Calculated properties

Within PBE, trigonal TiSiC<sub>2</sub> (space group #156) (-3% uniaxial strain along [0001]) is found to have a unit cell dimension a of 3.226 Å, a c-axis length of 10.33 Å, a mass density of 3.565 g/cm^3, a mean nearest-neighbour distance of 1.931 Å, a distance from silicon to the closest atom in its first coordination shell of 1.875 Å and a maximum distance from Si to its first-shell neighbors of 1.950 Å. Mg2Cd2Se3Te (space group P3m1) was studied in PBEsol, where its unit cell dimension a equals 4.343 Å, its c-axis length equals 14.11 Å, its mass density equals 4.596 g/cm^3 and its mean nearest-neighbour distance equals 2.618 Å. tetragonal Co<sub>4</sub>Al<sub>3</sub>C<sub>2</sub> (space group #123) was studied in PBE, where its unit cell dimension a equals 8.157 Å and its c-axis length equals 2.737 Å. Within PBE+D3(BJ), monoclinic ordered In<sub>0.5</sub>Al<sub>0.5</sub>Se (space group #8) (-1% uniaxial strain along [100]) is found to have a unit cell dimension a of 11.25 Å, a b of 3.943 Å, a c-axis length of 13.85 Å, a mass density of 5.175 g/cm^3, a mean nearest-neighbour distance of 2.559 Å and a distance from indium to the closest atom in its first coordination shell of 2.658 Å. Within PBE, orthorhombic NdV<sub>6</sub>Ge<sub>5</sub>Si (space group #63) is found to have a unit cell dimension a of 8.480 Å, a b of 18.25 Å and a c-axis length of 5.276 Å. hexagonal SnGe<sub>2</sub>C (space group #187) was studied in PBE, where its unit cell dimension a equals 3.824 Å, its c-axis length equals 12.70 Å, its mass density equals 5.699 g/cm^3 and its mean nearest-neighbour distance equals 2.184 Å. Within PBE, rhombohedral Ni<sub>3</sub>SnPbS<sub>2</sub> (space group #166) is found to have a unit cell dimension a of 5.527 Å, a c-axis length of 14.01 Å, a mass density of 7.609 g/cm^3, a mean nearest-neighbour distance of 2.366 Å, a distance from lead to the closest atom in its first coordination shell of 2.828 Å and a maximum distance from Pb to its first-shell neighbors of 2.828 Å. rhombohedral ordered Ge<sub>2.5</sub>Si<sub>0.5</sub>N<sub>4</sub> (space group #166) was studied in PBEsol, where its unit cell dimension a equals 5.779 Å, its c-axis length equals 14.13 Å, its mass density equals 6.133 g/cm^3 and its mean nearest-neighbour distance equals 1.913 Å. orthorhombic Pb<sub>2</sub>BiTaO<sub>6</sub> (space group #38) (+3% biaxial strain in the (100) plane) was studied in PBEsol, where its unit cell dimension a equals 7.915 Å, its b equals 6.520 Å, its c-axis length equals 6.712 Å, its mass density equals 8.632 g/cm^3, its mean nearest-neighbour distance equals 2.078 Å and its distance from tantalum to the closest atom in its first coordination shell equals 1.841 Å. Within PBEsol, rhombohedral PbCdS<sub>2</sub> (space group #166) is found to have a unit cell dimension a of 3.992 Å, a c-axis length of 19.51 Å, a mass density of 7.098 g/cm^3 and a mean nearest-neighbour distance of 2.773 Å. Within PBEsol, AlB2N2P (space group P3m1) is found to have a unit cell dimension a of 2.971 Å, a c-axis length of 14.66 Å, a mass density of 3.189 g/cm^3 and a mean nearest-neighbour distance of 1.746 Å. Within PBE+U, triclinic YGeVO<sub>5</sub> (space group #2) is found to have a unit cell dimension a of 5.454 Å, a b of 5.804 Å and a c-axis length of 7.122 Å. Within PBE, FeCoB2 (space group Pmn21) is found to have a unit cell dimension a of 2.991 Å, a b of 5.317 Å, a c-axis length of 3.959 Å, a mass density of 7.196 g/cm^3 and a mean nearest-neighbour distance of 1.960 Å. Within PBEsol, trigonal Cd<sub>2</sub>Zn<sub>2</sub>S<sub>3</sub>Se (space group #156) is found to have a unit cell dimension a of 3.976 Å, a c-axis length of 13.26 Å, a mass density of 4.855 g/cm^3 and a mean nearest-neighbour distance of 2.406 Å. tetragonal ordered PbS<sub>0.5</sub>Se<sub>0.5</sub> (space group #123) (at 4 GPa) was studied in r2SCAN, where its unit cell dimension a equals 4.210 Å, its c-axis length equals 5.951 Å, its mass density equals 8.271 g/cm^3, its mean nearest-neighbour distance equals 2.975 Å, its distance from selenium to the closest atom in its first coordination shell equals 2.975 Å and its maximum distance from Se to its first-shell neighbors equals 2.977 Å. Within r2SCAN, monoclinic ordered Sn<sub>0.3125</sub>Ge<sub>0.0625</sub>Si<sub>0.625</sub> (space group #3) (-1% biaxial strain in the (100) plane) is found to have a unit cell dimension a of 5.826 Å, a b of 11.50 Å, a c-axis length of 5.756 Å, a mass density of 4.077 g/cm^3, a mean nearest-neighbour distance of 2.451 Å and a distance from tin to the closest atom in its first coordination shell of 2.554 Å. tetragonal SnSi<sub>2</sub> (space group #139) was studied in PBEsol, where its unit cell dimension a equals 3.313 Å, its c-axis length equals 10.24 Å, its mass density equals 5.168 g/cm^3 and its mean nearest-neighbour distance equals 2.685 Å. Within PBE, perovskite-type LaRh<sub>3</sub>B is found to have a unit cell dimension a of 4.279 Å, a mass density of 9.713 g/cm^3 and a mean nearest-neighbour distance of 2.317 Å. When it is measured, a = 4.251 Å (powder). Within r2SCAN, CaMg2Bi2 (space group P-3m1) is found to have a unit cell dimension a of 4.747 Å, a c-axis length of 7.705 Å, a mass density of 5.595 g/cm^3, a mean nearest-neighbour distance of 2.996 Å, a distance from calcium to the closest atom in its first coordination shell of 3.318 Å and a maximum distance from Ca to its first-shell neighbors of 3.318 Å. Measurements on it find a = 4.724, c = 7.651 Å (173 K, diffraction) and a density of 5.8 g/cm³ (Al2CaSi2 type, direct density measurement). trigonal Nb<sub>3</sub>Mn<sub>8</sub>Al (space group #156) (-3% biaxial strain in the (0001) plane) was studied in PBE, where its unit cell dimension a equals 4.622 Å, its c-axis length equals 8.110 Å, its mass density equals 8.248 g/cm^3, its mean nearest-neighbour distance equals 2.429 Å, its distance from aluminum to the closest atom in its first coordination shell equals 2.715 Å and its maximum distance from Al to its first-shell neighbors equals 2.900 Å. Within PBEsol, trigonal Sn<sub>2</sub>GeSeTe<sub>2</sub> (space group #164) (+0.8% biaxial strain in the (0001) plane) is found to have a unit cell dimension a of 4.288 Å, a c-axis length of 10.45 Å, a mass density of 6.428 g/cm^3, a mean nearest-neighbour distance of 2.980 Å, a distance from germanium to the closest atom in its first coordination shell of 2.976 Å and a maximum distance from Ge to its first-shell neighbors of 2.976 Å. trigonal Ge<sub>2</sub>TiSbTe<sub>5</sub> (space group #156) (-2% uniaxial strain along [11-20]) was studied in rev-vdW-DF2, where its unit cell dimension a equals 4.143 Å, its c-axis length equals 17.13 Å, its mass density equals 6.295 g/cm^3, its mean nearest-neighbour distance equals 2.871 Å, its distance from tellurium to the closest atom in its first coordination shell equals 2.821 Å and its maximum distance from Te to its first-shell neighbors equals 3.122 Å. Within PBE, rhombohedral In<sub>2</sub>Ga<sub>2</sub>Sb<sub>3</sub>P (space group #160) (+4.5% uniaxial strain along [11-20]) is found to have a unit cell dimension a of 4.449 Å, a c-axis length of 42.66 Å, a mass density of 5.067 g/cm^3, a mean nearest-neighbour distance of 2.631 Å, a distance from indium to the closest atom in its first coordination shell of 2.663 Å and a maximum distance from In to its first-shell neighbors of 2.888 Å. Within PBE, hexagonal ScTaC<sub>2</sub> (space group #194) (-0.5% biaxial strain in the (11-20) plane) is found to have a unit cell dimension a of 3.217 Å, a c-axis length of 10.39 Å, a mass density of 8.874 g/cm^3, a mean nearest-neighbour distance of 2.246 Å, a distance from scandium to the closest atom in its first coordination shell of 2.304 Å and a maximum distance from Sc to its first-shell neighbors of 2.311 Å. Within PBEsol, TiWCN (space group P3m1) (-2% uniaxial strain along [0001]) is found to have a unit cell dimension a of 2.897 Å, a c-axis length of 5.449 Å, a mass density of 10.81 g/cm^3, a mean nearest-neighbour distance of 2.147 Å, a distance from carbon to the closest atom in its first coordination shell of 2.134 Å and a maximum distance from C to its first-shell neighbors of 2.173 Å. rhombohedral metallic silver (space group #166) was studied in PBEsol, where its unit cell dimension a equals 2.870 Å, its c-axis length equals 21.03 Å, its mass density equals 10.75 g/cm^3 and its mean nearest-neighbour distance equals 2.863 Å. Measurements on Ag (cubic close-packed, Fm-3m) find a density of 10.5 g/cm³. Within PBE, orthorhombic SrAg<sub>2</sub>ZrTe<sub>4</sub> (space group #35) is found to have a unit cell dimension a of 9.008 Å, a b of 10.31 Å, a c-axis length of 5.654 Å, a mass density of 5.724 g/cm^3 and a mean nearest-neighbour distance of 2.840 Å. rhombohedral In<sub>2</sub>NAs (space group #160) (-3% biaxial strain in the (11-20) plane) was studied in PBE, where its unit cell dimension a equals 3.869 Å, its c-axis length equals 19.42 Å, its mass density equals 6.129 g/cm^3, its mean nearest-neighbour distance equals 2.289 Å, its distance from nitrogen to the closest atom in its first coordination shell equals 2.161 Å and its maximum distance from N to its first-shell neighbors equals 2.348 Å. Within PBE, monoclinic ordered Cd<sub>0.25</sub>Zn<sub>0.75</sub>O (space group #8) is found to have a unit cell dimension a of 10.88 Å, a b of 6.751 Å, a c-axis length of 7.981 Å, a mass density of 5.743 g/cm^3, a mean nearest-neighbour distance of 2.029 Å and an angle between the a and c axes of the conventional cell of 132.7 °. Within r2SCAN, trigonal ZrMo<sub>3</sub>C<sub>2</sub>N<sub>2</sub> (space group #164) is found to have a unit cell dimension a of 2.958 Å, a c-axis length of 11.57 Å, a mass density of 8.166 g/cm^3, a mean nearest-neighbour distance of 2.188 Å, a distance from carbon to the closest atom in its first coordination shell of 2.148 Å and a maximum distance from C to its first-shell neighbors of 2.378 Å. orthorhombic PtAgCuIn (space group #47) was studied in PBEsol, where its unit cell dimension a equals 3.909 Å, its b equals 3.933 Å, its c-axis length equals 4.095 Å, its mass density equals 12.70 g/cm^3 and its mean nearest-neighbour distance equals 2.772 Å. tetragonal TaNb<sub>2</sub>P<sub>3</sub> (space group #139) (at 8 GPa) was studied in PBEsol, where its unit cell dimension a equals 3.504 Å, its c-axis length equals 14.87 Å, its mass density equals 8.357 g/cm^3, its mean nearest-neighbour distance equals 2.461 Å, its distance from phosphorus to the closest atom in its first coordination shell equals 2.456 Å and its maximum distance from P to its first-shell neighbors equals 2.519 Å.